First-principles data

inverse perovskite strontium lithium hydride in Pm-3m / PET-OMat-S (machine-learned potential) / heat of formation -0.53 eV atom⁻¹
CdSnO3 in Cm / DFT-PBE (remark: doubtful: the gap is so narrow that the bands may be crossed or inverted) / theoretical Eg^dir 0.109 eV [measured: CdSnO3 (Pnma): band gap = 3.0 eV (powder)]
B2 SrCd / PBE+D3(BJ) / atomic volume 32.0 Å3/atom [measured: volume = 32.07 Å³/atom (diffraction)]
SnWO₅ in Cc, ε_[010] = -3%, uniaxial / DFT (r2SCAN) / lattice constant a 13.10 angstrom / cell length b 4.704 angstrom / unit-cell parameter c 5.589 angstrom / volumetric mass density 7.642 g/cm3 / mean nearest-neighbor separation 1.875 angstrom / d_min(Sn–first shell) 1.947 angstrom
rutile cobalt fluoride, fixed MnF₂ cell / SevenNet-l3i5 (machine-learned potential) / Voigt–Reuss–Hill shear modulus 19.88 GPa / Young's modulus (Voigt–Reuss–Hill average) 50.62 GPa / νH 0.274 / polycrystalline P-wave velocity 4.048 km s⁻¹ / speed of sound (shear waves, polycrystal) 2.260 km s⁻¹ / θD^el 312.4 K [measured: unstrained CoF2 (rutile, P42/mnm): shear modulus = 37.71 GPa (298 K, Hill average from single-crystal elastic constants, ultrasonic pulse), Poisson's ratio = 0.347 (298 K, Hill average from single-crystal elastic constants, ultrasonic pulse), longitudinal speed of sound = 5.44 km/s (polycrystal), transverse speed of sound = 2.866 km/s (298 K, isotropic Hill average from single-crystal elastic constants, ultrasonic pulse), Debye temperature = 422.5 K (298 K, from elastic constants, from Hill average sound velocities at room temperature, ultrasonic pulse)]
Co₃Ru₂Si₁₀ in I4/mmm / DFT-PBEsol / atomic volume 13.4 Å3/atom
ordered ZnS₀.₈₇₅Se₀.₁₂₅ in P3m1, under biaxial strain of +1.5% in the (0001) plane / DFT-PBE / lattice constant a 3.929 angstrom / unit-cell parameter c 25.10 angstrom / volumetric mass density 4.090 g/cm3 / mean nearest-neighbor separation 2.367 angstrom / d_min(Zn–first shell) 2.352 angstrom / longest Zn–neighbour distance in the first coordination sphere 2.478 angstrom
Ag2Se in Fm-3m / DFT (LDA) / elastic constant C11 83.19 GPa / elastic constant C12 85.59 GPa / elastic constant C44 2.33 GPa
AlTaO4 in C2/m, -3% biaxial strain in the (001) plane, other dimensions held / DFT-PBE / theoretical band gap Eg 4.11 eV
Cd₃BeSe₄ in Cmmm / PET-OMat-S (machine-learned potential) (remark: without LO-TO splitting) / highest-frequency Γ mode without LO–TO splitting 567 cm^-1
SnSSe, freestanding sheet, isotropic in-plane strain of +1% / CHGNet 0.3.0 (machine-learned potential) / total energy per atom referenced to zero strain 0.672 meV/atom / mean in-plane 2D stress (positive = tensile) 0.260 N/m
ordered Ag₃OCl₀.₅I₀.₅ in P4/mmm / DFT-PBE / atomic volume 19.3 Å3/atom